Crystal  Symmetry  System  Theory  Result  experiment
HfSTe  -  two-dimensional structure, 2L, θ = 180°, S atop Te  optB86b-vdW  density of states N(E) averaged over approximately E$_{F}$ ± 0.2 eV 0.217 states/eV per atom  -
WMoS2Se2  P3m1  -  HSE06  calculated band gap E$_{g}$ 1.19 eV  WMoS2Se2 (alloy, P63/mmc): optical gap 1.74 eV (nanostructure, UV-Vis absorbance)